formula	symmetry	system	theory	remark	calculated bandgap [eV]	observed
cubic zirconia	Fm-3m	-	PBE0@PBE	-	6.0	band gap = 5.8 eV (cubic fluorite, indirect)
beta-sodium disulfide	-	-	GW (G0W0@PBE)	-	2.9	-
Bi5SbSe9	-	2D form	PBEsol	-	0.7	-
HfO8Sn3	P2/m	ε_biax = +2.4% in the (001) plane	PBE	-	1.5	-
GeO4Si	Fmmm	at a pressure of 4 GPa	PBEsol	-	4.3	-
EuSi8Sr3	R32	-	r2SCAN	-	0.0	-
Pt2S3Se3Ti	-	2D form, in the unit cell of SnPt2Se3S3	LDA	-	0.0	-
titanium dioxide	P3_221	ε_biax = +2.4% in the (0001) plane, all other strains zero	GFN1-xTB (tight binding)	-	3.1	unstrained TiO2 (anatase, I41/amd): band gap = 3.3 eV (298 K, stated as direct)
Ga3In5	Pmmm	-	PBE	-	0.0	-
B12GeC2	Cm	+2.4% uniaxial strain along [001]	PBE	-	2.0	-
As	-	sheet, +1% biaxial strain in its plane	PW91	doubtful: so small a gap may close between the k-points	0.1	-
Ge3Se4Sn	Pm	-	PBEsol	-	0.0	-
Ag3Cu3In2	Pm	-	WC	-	0.0	-
Si7Sn	P-43m	ε_biax = -1% in the (001) plane	optB88-vdW	-	0.4	-
InN2Sc	R-3m	ε_biax = +1% in the (10-10) plane	PBEsol	-	1.7	-
Al3GaN4	P3m1	ε_biax = -0.5% in the (0001) plane	GW (G0W0@PBEsol)	-	4.9	Al3GaN4 (alloy, P63mc): band gap = 5.2 eV (film, doped, 295 K, photoluminescence)
BaO6SrTiZr	Pmm2	ε_biax = +4.5% in the (001) plane, all other strains zero	r2SCAN	-	2.7	-
Li3NbS4	P-43m	-	r2SCAN	-	3.1	-
GaIn5N6	P3m1	uniaxial [0001] strain of -0.5%	HSE06	-	0.8	-
Na2Bi2Se3S	Imm2	-	PBEsol	-	0.6	-
tin monoxide	-	2D form, uniaxial strain of +2.4% in the sheet plane, transverse to the shortest primitive vector	PBEsol	-	2.9	-
SiSn	P6_3mc	at a pressure of 2 GPa	LDA	-	0.2	-
S3Se3Sn2Ta	P3m1	in the unit cell of VSn2S3Se3	PBE+D3(BJ)	-	0.0	-
LaPd2Si3	P6/mmm	-	PBEsol	-	0.0	-
Hf2Se10Zr3	C2/m	-	PBEsol	-	0.0	-
InS4SbTl2	P-42m	-	PBE0	-	2.4	-
In4Ga2Se5S	-	sheet, +1.5% biaxial strain in its plane	PBE+D3	-	1.5	-
Na2CaOF2	P4/mmm	+1% biaxial strain in the (001) plane	PBEsol	-	2.1	-
tetragonal PbTiO3	P4mm	-	GW (G0W0@PBEsol)	-	3.9	-
V2Al5	P4/mbm	+1% biaxial strain in the (001) plane	PBEsol	-	0.0	-
SnWO5	Pm	+3% shear strain between [001] and [010]	HSE06@PBE	doubtful: the cells may differ in a second way, such as a distortion that only some of them made, so their differences needn't come from the stated change	2.4	-
HfS2Se6Sn3	-	2D form	HSE06@PBE	-	0.9	-